crystal & symmetry & case & method & result & lab value \\
\hline
UAgF$_6$ & P4$_2$/mcm & - & r2SCAN+U & theoretical band gap 1.6 eV & - \\
FePbBr$_4$ & C2/m & - & r2SCAN+U+rVV10 & ΔH$_f$ -0.9 eV atom⁻¹ & - \\
ScZrCoSi & Amm2 & - & r2SCAN & ΔH$_f$ -0.6 eV atom⁻¹ & - \\
CsRbO & Pnma & start: r²SCAN & G0W0 from r2SCAN & G0W0-corrected r2SCAN minimum direct band gap 1.87 eV; lowest direct bandgap relative to the fundamental bandgap (one-shot GW from r2SCAN) 0.09 eV & - \\
ScLaSe$_3$ & Pnma & - & r2SCANh & mean atomic volume 25 Å³/atom & - \\
InTi$_2$B$_2$ & P6$_3$/mmc & - & r2SCAN & mean atomic volume 13 Å³/atom & - \\
Bi$_2$LaCs$_3$ & Ibam & - & r2SCAN & net magnetic moment μ 0.0 μ_B/atom & - \\
Ba$_2$OTe & P3$_1$21 & - & HSE06 & theoretical direct band gap 3.18 eV; D$_{calc}$ 4.72 g/cm³; formation energy ΔE$_{cp}$ relative to the most competing phases 63 meV atom⁻¹ & Ba2OTe (P4/nmm): optical gap 2.93 eV (for light polarised perpendicular to c, at an unstated temperature, by optical absorption, on a thin flake of a single crystal) \\